Na<sub>4</sub>C<sub>4</sub>P<sub>3</sub>N (space group Fmm2) was studied in r2SCAN, where its volume equals 21 Å³ per atom. InPd<sub>2</sub>Hf(1 1 0) surface (space group P4/mmm) (7.1 Å film) was studied in r2SCAN+SOC, where its work function equals 4.3 eV. Ge at the As position (8-fold site) in Ag<sub>4</sub>Sr<sub>2</sub>SbAs<sub>3</sub> (space group C222) (1 in 9) was studied in BEEF-vdW (remark: doubtful: it includes the strain energy of another functional's geometry), where its substitution energy equals 0.2 eV. Within r2SCAN, Pt<sub>2</sub>PdSb<sub>2</sub> (space group R-3m) is found to have a volume of 20 Å³ per atom. Pb at the Hg position in beta-mercuric sulfide (12.5% Pb) was studied in HSE06, where its calculated widest gap near the Fermi level equals 0.203 eV and its calculated gap between filled and empty levels equals 0.203 eV. Measurements on HgS (F-43m) find an optical gap of 0.54 eV (film, absorption edge from transmission and reflection). ThFr<sub>2</sub>I<sub>6</sub>(10-10) surface (space group P-3m1) (7.3 Å film) was studied in HISS, where its calculated band gap equals 4.5 eV. A neutral C-site vacancy (next to 4 Hf and 2 V) in TaHf<sub>4</sub>VC<sub>6</sub> (space group P1) (36-atom cell, from the pure elements) was studied in PBEsol, where its formation energy equals 0.2 eV. SnAg<sub>2</sub>BaSeS<sub>2</sub>Te (space group P1) was studied in PBEsol, where its energy of mixing from BaAg2SnSe3Te and BaAg2SnS3Te in the P1 structure equals 1.967 meV/atom. The (001) surface of YSc2Te4 (space group C2/m) (12.8 Å film) was studied in r2SCAN, where its density of states within about 0.2 eV of the Fermi level equals 0.535 states/eV per atom. Within HISS, the (100) surface of Ti4Co (space group I4/m) (10.5 Å film) is found to have a work function of 3.8 eV. Within WC, AuPdZr<sub>4</sub> (space group P4/mmm) is found to have a calculated band gap of 0.0 eV. Within r2SCAN, Cu<sub>2</sub>RuHf<sub>3</sub>(1 1 0) surface (space group P4/mmm) (9.1 Å film) is found to have a surface energy of 1.9 J/m². RhScAs(10-10) surface (space group P-62m) (5.7 Å film) was studied in r2SCAN+SOC, where its density of states within about 0.2 eV of the Fermi level equals 0.543 states/eV per atom. C at the S position (site 2 of 2) in Y<sub>6</sub>As<sub>2</sub>PS<sub>3</sub> (space group P-1) (1 in 9) was studied in PBEsol, where its substitution energy equals 3.6 eV. Nb at the Si position in Cr3Si-type trimolybdenum silicide (1 in 8) was studied in HSE06, where its density of states within about 0.4 eV of the Fermi level equals 0.424 states/eV per atom. Te at the Sb position (8-fold site) in InNaSb (space group P1) (1 in 12) was studied in r2SCAN (remark: doubtful), where its substitution energy equals -0.3 eV. A neutral Se-site vacancy (site 3 of 3) in Pt<sub>3</sub>TeS<sub>2</sub>Se<sub>3</sub> (space group P3m1) (36-atom cell, from the pure elements) was studied in r2SCAN+D3(BJ), where its formation energy equals 2.0 eV. Within HSE06, the (1 0 0) facet of zirconium titanate (ZrTiO<sub>4</sub>) (space group P-42<sub>1</sub>m) (4.7 Å film) is found to have a calculated smallest direct gap of 5.329 eV. When bulk ZrTiO4 (alloy, Pbcn) is measured, the band gap is 3.65 eV (diffuse reflectance at room temperature). Within PET-OMat-S (machine-learned potential), Mo<sub>5</sub>Ta<sub>7</sub>W<sub>4</sub> (space group P-43m) is found to have a volume of 17 Å³ per atom. B substituting for Al (site 2 of 2) in Sc2InAl3N6 (space group P-3m1) (1 in 12) was studied in PBEsol, where its substitution energy equals 4.2 eV. A neutral Mg interstitial in MgGeNb2O8 (space group Cm) (36-atom cell) was studied in LDA, where its net spin moment of the cell equals 0.000 μB and its largest spin moment on one atom equals 0.000 μB. Within r2SCAN, a neutral La-site vacancy in InZn<sub>3</sub>Pd<sub>4</sub>La<sub>2</sub> (space group P-4m2) (30-atom cell) is found to have a density of states within about 0.4 eV of the Fermi level of 0.529 states/eV per atom. Ni at the Fe position in FeScC<sub>2</sub> (space group P4/nmm) (1 in 8) was studied in PET-OMat-S (machine-learned potential), where its substitution energy equals -0.1 eV. Within HSE06, IrRuMo4Ta2 (space group Pmmm) is found to have a formation energy of -0.1 eV per atom.